First-principles data

sX-LDA gives RbHg2ScTe4 (space group I222) (shear strain of +1.5% between the [010] and [100] directions) a calculated smallest direct gap of 1.940 eV and a hole mass (harmonic mean over directions) of 1.762 m_e.

PBEsol gives SnZn2F6 (space group P-62m) a calculated smallest direct gap of 3.247 eV.

HSE06+D3 gives In3Al3Se2Te4 (space group Cm) (+1% biaxial strain in the (001) plane) a calculated smallest direct gap of 1.938 eV, an energy relative to the unstrained cell of 0.869 meV/atom and a mean in-plane stress, positive in tension of 0.418 GPa.

HSE06 predicts that ordered CaZr0.75Ti0.25O3 (space group P4/mmm) (at a pressure of 2 GPa) has a calculated smallest direct gap of 3.599 eV.

HSE06+D3 gives InSeI (space group P3m1) (on the lattice of InSeBr) a calculated smallest direct gap of 2.622 eV and a hole mass (harmonic mean over directions) of 0.630 m_e.

HSE06+D3(BJ) gives Se (space group C2221) (ε_[100] = +1%, uniaxial) a calculated smallest direct gap of 2.107 eV. In the lab, unstrained Se (P3221) shows a smallest direct gap of 1.95 eV (at an unstated temperature).

PBEsol gives SrAsH (space group R3m) a calculated smallest direct gap of 1.494 eV.

GAM predicts that MgHg3S4 (space group R3m) has a calculated smallest direct gap of 0.338 eV.

HSE06 gives ordered Cs0.75Na0.25Te (space group Immm) a calculated smallest direct gap of 1.512 eV.

HSE06 predicts that Ga3AlN3P (space group R3m) (-1.5% biaxial strain parallel to (0001), zero out-of-plane strain) has a calculated smallest direct gap of 0.888 eV, an energy relative to the unstrained cell of 7.747 meV/atom and a mean in-plane stress, positive in tension of -6.367 GPa.

PBEsol gives CsYbF3 (space group Pm-3m) (remark: 4f levels left out) a calculated smallest direct gap of 7.237 eV.

SCAN predicts that Ba2Zn2PSbO (space group Cm) (at the lattice parameters of Ba2Zn2PAsO) has a calculated smallest direct gap of 0.504 eV.

GLLB-SC predicts that SnIBr2 (space group C2/m) (biaxially strained by -2% in the (001) plane) has a calculated smallest direct gap of 3.531 eV.

HSE06 gives Li2TlAsS4 (space group I-42m) (+0.5% biaxial strain in the (100) plane) a calculated smallest direct gap of 2.522 eV, a median energy of the optical transitions of 6.782 eV, an energy relative to the unstrained cell of 0.102 meV/atom and a mean in-plane stress, positive in tension of 0.195 GPa.

r2SCAN predicts that RbUO3Cl (space group P21/m) (ε_[100] = +3%, uniaxial) has a calculated smallest direct gap of 2.112 eV.

SCAN predicts that ordered Sn0.5Si1.5O3 (space group R3) has a calculated smallest direct gap of 2.247 eV.